At the r2SCAN level, intermetallic TiPd7 (I4/mmm, tetragonal) (+2.4% biaxial strain parallel to (100)) shows a volume of 15.1 Å^3/atom.
At the PET-OMat-S (machine-learned potential) level, tungsten nitride (W2N) (R-3m, rhombohedral) (at p = 8 GPa) shows a volume of 11.9 Å^3/atom.
At the PBEsol level, lithium cadmium nitride (Li4CdN2) (R-3m, rhombohedral) shows a volume of 10.9 Å^3/atom.
At the BEEF-vdW level, SnGeO3 (R3m, rhombohedral) shows a volume of 12.4 Å^3/atom.
At the vdW-DF3-opt1 level, Mg4Cd2TeSe5 (P1) shows a volume of 27.9 Å^3/atom.
At the PET-OMat-S (machine-learned potential) level, BeMg3S3Se (R3m, rhombohedral) shows a volume of 21.8 Å^3/atom.
According to MACE-MPA-0 (machine-learned potential), ZrNb2N3 (R32) has a volume of 11.2 Å^3/atom.
At the SCAN+rVV10 level, L12 NbRu3 (Pm-3m, cubic) (uniaxial strain ε = -1% along [001]) shows a volume of 14.3 Å^3/atom.
According to BEEF-vdW, intermetallic Hf4PdIn (P2/m, monoclinic) has a volume of 21.1 Å^3/atom.
According to PBEsol, barium zinc fluoride (Ba2ZnF6) (P-3m1, trigonal) (uniaxial strain ε = +1.5% along [0001]) has a volume of 14.3 Å^3/atom.
At the r2SCAN level, ordered Ga0.6Al0.4P (R3m, rhombohedral) shows a volume of 20.4 Å^3/atom.
According to MS-PBEl, Ga2AlNP2 (I-4m2, tetragonal) (remark: doubtful: the cell isn't fully relaxed) has a volume of 17.3 Å^3/atom.
At the PBEsol level, AgSbSe (Pnma, orthorhombic) shows a volume of 28.5 Å^3/atom.
According to PBEsol, SiS2 (P3221) has a volume of 21.0 Å^3/atom. In experiments on SiS2 (I-42d), the volume is 21.34 Å³/atom (diffraction).
According to PBEsol, intermetallic ScCdNi4 (F-43m, cubic) (uniaxial strain ε = +1% along [001]) has a volume of 13.0 Å^3/atom.
According to HSE06, WPt2Ni (I4/mmm) has a volume of 13.9 Å^3/atom.
According to SevenNet-l3i5 (machine-learned potential), Ti3Cr2Si2C7 (R3m, rhombohedral) has a volume of 11.6 Å^3/atom.
According to PET-MAD-S 1.6 (machine-learned potential), Pb2MgSnTe4 (R3m) has a volume of 32.2 Å^3/atom.
According to r2SCAN, intermetallic Cu3Sn (P63/mmc, hexagonal) has a volume of 14.1 Å^3/atom. Experimentally, Cu3Sn (Cmcm) has a volume of 14.29 Å³/atom (293 K, diffraction).
According to PBEsol, CaMg2Bi2 (P-3m1) (-0.75% biaxial strain in the (0001) plane) has a volume of 29.2 Å^3/atom. Measurements on unstrained CaMg2Bi2 (P-3m1) find a volume of 29.76 Å³/atom (diffraction).
According to PBEsol, calcium yttrium telluride (CaY2Te3) (P-3m1, trigonal) has a volume of 29.0 Å^3/atom.
At the HSE03 level, intermetallic Nb6NiGa (Pm-3, cubic) shows a volume of 16.6 Å^3/atom.
At the BEEF-vdW level, intermetallic W2Cu (P-3m1, trigonal) shows a volume of 15.1 Å^3/atom.
According to PET-OMAD-S (machine-learned potential), rhombohedral Al4C3 (+2% biaxial strain parallel to (10-10)) has a volume of 11.8 Å^3/atom. Measurements on unstrained Al4C3 (R-3m) find a volume of 11.42 Å³/atom (diffraction).